Computed values

GGA-PBE gives chromium silver silicide (CrAgSi) (Pnma) a heat of formation of 0.19 eV/atom. SevenNet-0 (machine-learned potential) predicts that Fe2Co5Ni3 intermetallic (P3m1) has a lowest optical phonon frequency at Γ (imaginary shown as negative) of 29.95 cm⁻¹. PET-MAD-S 1.6 (machine-learned potential) predicts that titania (TiO2) (P3221) (uniaxially strained by -1.6% along [1-100]) has a cell volume per atom of 19.7 Å³ per atom. As measured, unstrained TiO2 (P42/mnm) has a volume of 10.39 Å³/atom (300 K, diffraction). PET-OMat-S (machine-learned potential) gives cobalt palladium silicide (CoPd2Si6) (I4/mmm) a cell volume per atom of 15.0 Å³ per atom.